Computed values

Q: What does r2SCAN give for fcc Ir in Fm-3m?
A: The DOS within ~0.2 eV of EF is 0.910 states/eV per atom, the avg. Fermi velocity vF is 7.916 10⁵ m/s, the direction-averaged Drude plasma frequency is 10.60 eV and the ρ0λ averaged over transport directions is 3.755 10⁻¹⁶ Ω m².
In the lab, Ir (Fm-3m) shows a product of resistivity and mean free path of 3.8 10⁻¹⁶ Ω m² (film, 295 K, by Fuchs' model, Fuchs-Sondheimer fit of resistivity against thickness).

Task: estimate the r2SCAN result for Hf2ZnMgO6 in No. 146 ((0001) plane strained biaxially by -2.4%).
Answer: volume 11.1 Å³/atom

Task: estimate the LAK result for Ru2SrCaO6 in No. 225.
Answer: magnetic moment per atom 0.41 μB per atom

Q: What does HSE06@PBE give for ZrAl2MgO6 in No. 44?
A: The computed band gap Eg is 5.66 eV.